Compound, Space group, System, Theory, Remark, Calculated bandgap energy [eV], experimental value
PdGeTe, "F-43m, #216", -, PBEsol+SOC, -, 0.00, -
Mg3Hf2TiIr3Al3, "Imm2, #44", "+1.5% biaxial strain parallel to (001), zero out-of-plane strain", LMBJ, -, 1.03, -
CdAs2, "I4_122, #98", -, HSEsol, -, 0.87, band gap = 1.0 eV (tetragonal)
WO2, "Fm-3m, #225", -, HSE06, -, 0.00, -
ZrSn2S3Se3, P3m1, -, TM, -, 0.69, -
ScMg2Sb, "P4/mmm, #123", -, rev-vdW-DF2, -, 0.00, -
ordered NaIn2I1.5Cl1.5, "C2, #5", -, SCAN, -, 1.86, -
ordered Ge0.75Si0.25, "P3m1, #156", under biaxial strain of -2% in the (0001) plane, HSE06, -, 0.58, -
HfTi2V6Mn3, "Immm, #71", -, AM05, -, 0.00, -
K2SeSO5, "P1, #1", -, PBEsol, -, 3.69, -
Mg3CuS3Se, "Cm, #8", in the Mg3CdS3Se lattice, HSE06, -, 0.00, -
Rb2LaBiTe4, "P2/m, #10", -, HSE06, -, 2.09, -
Y2Cu6B, Fm-3m, -, HSE06, -, 0.00, -
In4S3SeTe2, R3m, -, HISS, -, 0.00, -
Rb2ZrBr6, "Fm-3m, #225", -, HSE06, -, 3.77, -
CdSiO3, "Ibam, #72", in the ZnSiO3 lattice, HSE06, -, 4.12, "unstrained CdSiO3 (P21/c): band gap = 5.1 eV (powder, 10 K, synchrotron UV-VUV luminescence excitation edge)"
K3LuBrCl5, "P1, #1", -, r²SCAN+D3(BJ)-ATM+SOC, -, 5.55, -
Au5Ag, "Cmmm, #65", "ε_[010] = +1%, uniaxial", PBEsol, -, 0.00, -
Cu2GeS3, "Imm2, #44", "ε_[001] = -1.2%, uniaxial", HSE06, doubtful, 0.73, "unstrained Cu2GeS3 (Cc): band gap = 1.65 eV (powder, 295 K, quantum-efficiency edge)"
Lu2S2O6ClF, "Pm, #6", -, HSE06, -, 6.59, -
ordered Ge0.5Si4.5C, "Pmm2, #25", "ε_[100] = +2.4%, uniaxial", GFN1-xTB (tight binding), -, 0.33, -
K2AgTlI4, "P2/m, #10", -, HSE06, -, 3.45, -
ordered Mg1.5Zn0.5SiO4, "R-3m, #166", -, HSE06, -, 5.74, -
Ir2MnAl, P4/mmm, -, PBEsol, -, 0.00, -
Ru7Al, "Fm-3m, #225", -, HSE06, -, 0.00, -
ordered Mg0.5Zn0.5Pd, "P4/mmm, #123", -, HSE12s, -, 0.00, -
MgSc2Ir, P4/mmm, -, SCAN+rVV10, -, 0.00, -
ZrS2Br2, "C2/m, #12", under biaxial strain of +2% in the (001) plane, LDA, -, 1.27, -
AsP3, R3, -, HSE06, -, 1.76, -
TiTeHI, R3m, -, PBE0, -, 2.24, -
LuNbO4, "P2_1/c, #14", -, PBEsol, -, 2.15, -
InAlS3, Cmc21, -, DD-r²SCANH+SOC, -, 3.61, -